First-principles data

| crystal | space group | method | mean linear thermal expansivity at room temperature from fully quasi-harmonic HSE06 phonons [ppm/K] | lab value |
|---|---|---|---|---|
| chalcopyrite CuAlSe2 | No. 122 | fully quasi-harmonic phonons in HSE06 (with r²SCAN's k-mesh correction) | 9.8 | - |
| Ti3AlC2 | No. 194 | fully quasi-harmonic phonons in HSE06 (with r²SCAN's k-mesh correction) | 6.2 | linear thermal expansion coefficient 9 10⁻⁶/K (hexagonal, 293 to 1473 K) |
| ScAlO3 perovskite | No. 62 | fully quasi-harmonic phonons in HSE06 (with r²SCAN's k-mesh correction) | 7.5 | linear thermal expansion coefficient 9 10⁻⁶/K (283 to 1373 K, high-temperature X-ray powder diffraction) |
| Cu2MgSiSe4 | No. 31 | fully quasi-harmonic phonons in HSE06 (with r²SCAN's k-mesh correction) | 11.1 | - |